First-principles data

orthorhombic EuLu2O4 in #62 | r2SCAN meta-GGA (remark: the magnetic order is undecided) | net magnetic moment: 0.00 μB/atom; vs experiment: saturation moment per atom = 1 μB (powder, in a saturating field, 1.8 K, SQUID magnetization to 5 T)
tetragonal Pb2VTcO6 in #125 | r2SCAN+U | formation energy: -1.80 eV/atom